- NaCl-type AgI: HSE theoretical minimum direct energy gap 3.697 eV; vs experiment: AgI (P63mc): band gap = 2.8 eV
- LiKH₂Te₂ (Pm), uniaxially strained by +0.8% along [001]: optB88-vdW theoretical minimum direct energy gap 2.201 eV
- AlLuSc₂O₆ (R3): PW91 m_e* 1.94 m_e
- B3 HfN: revPBE mean density of states in a window of roughly ±0.2 eV centred on E_F 0.308 states/eV per atom
- Ti3V3C2N4 (C2/m): GFN1-xTB (tight binding) G_H 107.6 GPa, Young's modulus E in the Hill approximation 279.1 GPa, Poisson's ratio (Hill) 0.297, aggregate compressional wave velocity V_P 7.843 km s⁻¹, polycrystalline transverse sound velocity 4.214 km s⁻¹, Debye temperature Θ_D from the average sound velocity 683.8 K
- TiSiO₄ (Cmmm), +1.5% isotropic strain within the (010) plane: GGA-PBE (remark: without LO-TO splitting) highest Γ-point phonon frequency 808 cm⁻¹
- ZrO₂ (Pca2₁): GGA-PBE lowest Γ-point phonon frequency excluding acoustic modes (imaginary reported as negative) 116.3 cm⁻¹, ⟨ε_∞⟩ 5.456, polarization-averaged long-wavelength refractive index 2.336; vs experiment: ZrO2 (phase not stated): electronic permittivity = 4.8 (from refractive index squared), refractive index = 2.2 (mean index)
- HfZr3O8 (I-42m): MACE-MPA-0 (machine-learned potential) cell volume per atom 11.7 Å³/atom